Calculated properties

crystal; symmetry; system; theory; remark; result; experiment
BN; -; sheet, -1.2% uniaxial strain along the shortest lattice vector; DFT-PBE; without LO-TO splitting; ω_max(Γ) 1379 cm⁻¹; -
Cu2CdSnO4; C2/m; -1.5% biaxial strain in the (001) plane; MACE-MPA-0 (machine-learned potential); -; volume 14.5 Å³ per atom; -
potassium lanthanum hafnium oxide (KLaHf₂O₆); P4/mmm; at 1.5 GPa; MACE-MPA-0+D3(BJ) (machine-learned potential); -; volume 13.7 Å³ per atom; -
ordered Si₀.₅Ge₀.₅; P-3m1; under biaxial strain of +2.4% in the (11-20) plane, other dimensions fixed; GFN1-xTB (tight binding); -; lowest optical phonon frequency at Γ (imaginary shown as negative) 74.34 cm⁻¹; -
potassium sodium chromium oxide (KNa₄CrO₄); Pmn2₁; -; PBE+U; -; heat of formation -1.67 eV atom⁻¹; -
CdSiPSb; R3m; -; DFT-PBEsol; -; "electronic density of states near the Fermi level (within about 0.2 eV) 0.575 states/eV per atom; average vF 3.847 10⁵ m/s"; -
intermetallic W₂CoNi; P4/mmm; -; DFT (LDA); not the ground state; theoretical bandgap 0.00 eV; -
lead bismuth tantalum oxide (Pb₂BiTaO₆); Amm2; -; DFT (LDA); doubtful: it includes the strain energy of another functional's geometry; heat of formation -1.88 eV atom⁻¹; -
dhcp Al; -; at 6 GPa; DFT (LDA); without LO-TO splitting; ω_max(Γ) 369 cm⁻¹; -
Mo; -; -; DFT (LDA); -; average vF 8.016 10⁵ m/s; -
indium fluoride (InF₃); Pm-3m; in the ScF₃ lattice; DFT (LDA); doubtful; lowest optical phonon frequency at Γ (imaginary shown as negative) 26.49 cm⁻¹; -
HfMoN2; Imm2; -1.5% uniaxial strain along [100], other dimensions held; DFT-PBE; -; "avg. NN distance rNN 2.201 Å; shortest N–neighbor distance in the first coordination shell 2.185 Å; longest N bond length in the first coordination shell 2.278 Å"; -
tin oxide (SnO₂); C2/c; -; SevenNet-0 (machine-learned potential); -; heat of formation -1.43 eV atom⁻¹; SnO2 (tetragonal, P42/mnm): formation enthalpy -577.63 kJ/mol (298 K)
intermetallic TiAu₂; I4/mmm; biaxial ε∥ = +0.8%, (001) plane; DFT (r2SCAN); -; lowest optical phonon frequency at Γ (imaginary shown as negative) 113.4 cm⁻¹; -
intermetallic NbMnFe₄; P-6m2; under biaxial strain of +3% in the (0001) plane, other dimensions fixed; DFT-PBE; -; net magnetization 1.80 Bohr magnetons per atom; -
titanium vanadium oxide (TiVO₄); I4₁md; -; DFT (r2SCAN); doubtful: it includes the strain energy of another functional's geometry; energy relative to the ordered Pmn21 structure -0.610 meV per atom; -
ordered BaZr₀.₅Ti₀.₅O₃; Fm-3m; initial symmetry R3m; MACE-MPA-0+D3(BJ) (machine-learned potential); -; relative energy E_rel (reference: Fm-3m structure) 0.00 meV per atom; -
calcium manganese antimonide (CaMnSb₂); P4/nmm; -; DFT-PBE; -; highest spin moment of any atom 3.620 Bohr magnetons; -
SrPbGe₂O₆; P4/mmm; +0.75% axial strain in the [001] direction; SevenNet-0 (machine-learned potential); -; volume 11.7 Å³ per atom; -
CsCl-type CsBr; Pm-3m; at 1 GPa; SCAN; -; volume 37.8 Å³ per atom; -
strontium calcium zirconium oxide (Sr₂CaZr₃O₉); Cmmm; -; DFT (LDA); -; harmonic average of the effective mass of holes over crystal directions 1.237 m0; -
Zn2AsI; R3m; +2% biaxial strain in the (0001) plane; WC; -; volume 27.5 Å³ per atom; -
intermetallic Ag₅AuIn₂; C222; -; DFT-PBE; doubtful: the k-mesh, or the interpolation on it, may be too coarse; electronic density of states near the Fermi level (within about 0.2 eV) 0.298 states/eV per atom; -
In₃Al₄P₃As₄; R3m; at 4.5 GPa; DFT-PBEsol; -; volume 22.6 Å³ per atom; -
CaPb2Zr3O9; P4mm; -1.5% biaxial strain in the (001) plane, other dimensions held; DFT-PBEsol; -; "avg. NN distance rNN 2.101 Å; shortest Ca–neighbor distance in the first coordination shell 2.384 Å; longest Ca bond length in the first coordination shell 2.384 Å"; -
RuNiSi4; R-3m; -; DFT-PBE; -; electronic density of states near the Fermi level (within about 0.2 eV) 0.349 states/eV per atom; -
Ga2NP; R3m; -; DFT-PBEsol; -; heat of formation -0.24 eV atom⁻¹; -
WReS₃Se; P3m1; -; DFT-PBE; doubtful: it includes the strain energy of another functional's geometry; heat of formation -0.48 eV atom⁻¹; -
strontium zirconium zinc germanide (SrZrZn₆Ge₃); P-6; -; DFT-PBE; -; theoretical bandgap 0.00 eV; -
RuPtNi6Si8; Pm; -; MACE-MPA-0 (machine-learned potential); -; bulk modulus B 167 GPa; -
indium arsenide (InAs); -; biaxial ε∥ = -3%, (001) plane; DFT-PBEsol; without LO-TO splitting; ω_max(Γ) 218 cm⁻¹; unstrained InAs (zincblende, F-43m): highest zone-centre phonon 217.4 cm⁻¹ (300 K, polarized micro-Raman)
ZrMoO5; I4mm; at 5 GPa; HSEsol; -; theoretical bandgap 2.21 eV; -